Simulation summary

[PET-OMAD-S (machine-learned potential)] orthorhombic SrPdH4 (space group Immm), under +1.5% shear between [001] and [100]: lowest Γ-point phonon frequency excluding acoustic modes (imaginary reported as negative) = 117.6 cm^-1
[r2SCAN] trigonal CaVZnF6 (space group P312), +1.2% biaxial strain parallel to (0001): largest single-site spin moment (m_max) = 2.433 μB, energy relative to the unstrained structure = 1.107 meV per atom, average in-plane stress (σ_xx + σ_yy)/2 (tensile > 0) = 1.126 GPa
[HSE06+D3(BJ)] Mo3S3SeTe2 (space group Cm): m_e* = 0.73 m_0
[HSE06] monoclinic K2Cd2OSe2 (space group C2/m): calculated E_g^dir = 2.301 eV
[PET-OMAD-S (machine-learned potential)] In2ZrN2 (space group R-3m) (remark: doubtful: it includes the strain energy of another functional's geometry): formation enthalpy = -0.64 eV per atom
[PBEsol] tetragonal TiAuGa2 (space group P4/mmm): lowest Γ-point phonon frequency excluding acoustic modes (imaginary reported as negative) = 87.59 cm^-1
[r²SCAN-L] tetragonal TiCo2Al2 (space group I4/mmm), at 6 gigapascals: net magnetization = 0.54 μ_B/atom
[r2SCAN] alpha-SnS (space group Pnma), at 4 GPa: lattice constant a = 10.94 Å, cell parameter along the b axis = 3.928 Å, c-axis length = 4.253 Å, mass density = 5.479 g/cc, average nearest-neighbor distance = 2.614 Å, shortest Sn–neighbor distance in the first coordination shell = 2.614 Å [measured: SnS (Pnma): a = 11.32, b = 4.05, c = 4.242 Å (diffraction, on the paper's own axes); SnS (Pnma) at ambient pressure: density 5.08 g/cm³ (288 to 298 K)]